Calculated properties

Ge3 La1 Pt1 (I4mm), -1.5% uniaxial strain along [001] / HSE12s / volume 20.0 Å³ per atom
B1 Ca1 Ir1 (P-6m2) / r2SCAN+rVV10 / volume 16.7 Å³ per atom
At4 Be1 Zn1 (C2) / PET-MAD-S 1.6+D3(BJ) (machine-learned potential) / volume 37.9 Å³ per atom
ordered Al0.5In0.25Ga0.25 (P4/mmm) / LDA / volume 18.5 Å³ per atom
H1 Sc1 Se1 (P-6m2) / PBEsol / volume 13.4 Å³ per atom
AgSbO3 (C2/m) / HSE06 / volume 14.3 Å³ per atom; vs experiment: AgSbO3 (Fd-3m): volume 13.44 Å³/atom (298 K, diffraction)
Au1 Cu1 (C2/m) / HSE06 / volume 14.8 Å³ per atom; vs experiment: Au1 Cu1 (P4/mmm): volume 14.39 Å³/atom (diffraction)
Ge1 N2 O1 Ti1 (Cc) / HSE06 / volume 15.3 Å³ per atom
In1 Ni3 (P63/mmc), +3% biaxial strain in the (11-20) plane / r2SCAN / volume 13.1 Å³ per atom
Pd5SnAs (P4/mmm) / PBEsol / volume 15.9 Å³ per atom
Al1 B2 P3 (P3m1) / rMS-RPBEl / volume 14.6 Å³ per atom
Ga3Al2P5 (R3m) / PET-OMat-S (machine-learned potential) / volume 20.9 Å³ per atom
wurtz-stannite MgCu2SiSe4, -1.2% uniaxial strain along [010] / PBEsol / volume 21.5 Å³ per atom; vs experiment: unstrained MgCu2SiSe4 (Pmn21): volume 21.98 Å³/atom (293 K, diffraction)
InAl3As4 (Amm2) / vdW-DF-cx / volume 24.3 Å³ per atom
ordered Ta0.5Nb0.5As2 (Cm), -1.5% uniaxial strain along [001] / PBEsol / volume 17.5 Å³ per atom
In2CrN3 (C2/m) / r2SCAN / volume 11.5 Å³ per atom
Al2 Mo1 Ru3 (P4/mmm) / PBEsol / volume 13.6 Å³ per atom
Li2SnO3 (Cmmm), +2.4% uniaxial strain along [100] / PBEsol / volume 10.5 Å³ per atom
GaIn2AlN4 (Cmmm) / r2SCAN / volume 11.2 Å³ per atom
half-Heusler ZrNiGe, +3% biaxial strain in the (001) plane / PBEsol / volume 17.1 Å³ per atom
Li2 Mg1 Se4 Sn1 (P2/m) / PBEsol / volume 20.4 Å³ per atom
Ga2InN2Sb (Cm) / r2SCAN / volume 17.2 Å³ per atom
C3 Ge2 Si5 (I-4m2) / r2SCAN / volume 13.9 Å³ per atom
Cd1 Pb4 Se2 Te3 (R3m) / r2SCAN+rVV10 / volume 30.6 Å³ per atom